Within PET-MAD-S 1.6 (machine-learned potential), the copper oxide CuO [P4_2/mmc, no. 131] is found to have a volume of 10.7 Å³ per atom. In the lab, CuO (C2/c) shows a volume of 10.11 Å³/atom (diffraction). the magnesium nickel sulfide MgNi4S6 [R-3, no. 148] was studied in DFT-PBEsol, where its volume equals 14.2 Å³ per atom. the barium calcium rhenium sulfide Ba2CaReS6 [I4/m, no. 87] was studied in PET-OMat-S (machine-learned potential), where its volume equals 25.3 Å³ per atom. α-quartz SiO2 [P3_121, no. 152] was studied in DFT-PBE, where its volume equals 13.3 Å³ per atom. In the lab, it shows a volume of 12.55 Å³/atom (diffraction). Within Stillinger-Weber (force field), Cd4Se3Te [Cm] is found to have a volume of 29.2 Å³ per atom. the lanthanum manganese iron silicide La2MnFeSi2 [P-4m2, no. 115] was studied in DFT-PBEsol, where its volume equals 19.4 Å³ per atom. Within PET-OMat-S (machine-learned potential), InGa3SbP3 [R3m] is found to have a volume of 24.4 Å³ per atom. Within DFT-PBEsol, BaTlSiH [P3m1, no. 156] is found to have a volume of 23.0 Å³ per atom. ScSbSeTe2 [R3m] was studied in PBE+D3(BJ), where its volume equals 27.7 Å³ per atom. Within DFT-PBE, SrCa3Pb12 [Im-3m] is found to have a volume of 31.0 Å³ per atom. Within DFT (LDA), alpha-SnO [P4/nmm, no. 129] is found to have a volume of 16.7 Å³ per atom. In the lab, SnO (P4/nmm) shows a volume of 17.46 Å³/atom (diffraction). B20 FeSi was studied in PET-OMat-S (machine-learned potential), where its volume equals 11.0 Å³ per atom.